DFT results

* Sr2AuP [R-3m]: M06-SX volume 32 Å³/atom
* orthorhombic Hf2CuAg [Cmm2]: GGA-PBEsol volume 18 Å³/atom
* HfMo3C2N2 [P3m1]: r²SCAN volume 11 Å³/atom
* ScInGa2N4 [P2/m], +1% uniaxial strain along [001]: PET-MAD-S 1.6+D3(BJ) (machine-learned potential) volume 11 Å³/atom
* tetragonal LaIrAs [I41md], (100) plane strained biaxially by -1%: HSE06 volume 22 Å³/atom
* hexagonal vanadium disilicide, (11-20) plane strained biaxially by -1%: HSE06 volume 12 Å³/atom [lab value: unstrained VSi2 (P6422): volume 12.82 Å³/atom (diffraction)]
* rhombohedral Hf3Ge3N8 [R-3m], (11-20) plane strained biaxially by +1.5%: OFR2 volume 12 Å³/atom
* BaIrRhP2 [I-4m2]: HSE06 volume 20 Å³/atom
* Sc3HgGa2 [P4/mmm]: HSEsol volume 19 Å³/atom
* orthorhombic ordered Mg0.5Cd0.5Te [Pmc21]: r2SCAN+D4 volume 34 Å³/atom
* Sr6Pb2SO [Fm-3m]: SOGGA11 volume 34 Å³/atom
* tetragonal ordered K0.5Rb1.5PtH2 [P-4m2]: GGA-PBEsol volume 25 Å³/atom
* cubic CdSn [Pm-3m]: r2SCAN+rVV10 volume 25 Å³/atom
* rhombohedral MgPbF6 [R-3]: r²SCAN volume 14 Å³/atom [lab value: volume 13.88 Å³/atom (diffraction)]
* tetragonal Hf2GaSb3 [P-4m2], P = 6 GPa: WC volume 21 Å³/atom
* orthorhombic MgSiPAs [I212121]: GGA-PBEsol volume 22 Å³/atom
* cubic Pt (platinum) [Fm-3m], (111) plane strained biaxially by +2.25%: r²SCAN volume 16 Å³/atom [lab value: unstrained Pt (Fm-3m): volume 15.09 Å³/atom (diffraction)]
* ScCu4Al [F-43m]: PET-MAD-S 1.6 (machine-learned potential) volume 14 Å³/atom
* Hg2Be4S3Se3 [P3m1]: HSE06 volume 19 Å³/atom
* trigonal BaCu2Te2 [P-3m1]: r²SCAN volume 27 Å³/atom
* HfS2 [R-3m], -1% uniaxial strain along [0001]: SevenNet-l3i5+D3(BJ) (machine-learned potential) volume 22 Å³/atom
* Ti6Nb2VZn3 [Cmmm]: HISS volume 16 Å³/atom
* orthorhombic RbAg2F3 [Immm]: PET-MAD-S 1.6 (machine-learned potential) volume 17 Å³/atom
* Cu4SnSiS6 [Cm], -2.4% biaxial strain in the (001) plane: PET-OMat-S (machine-learned potential) volume 19 Å³/atom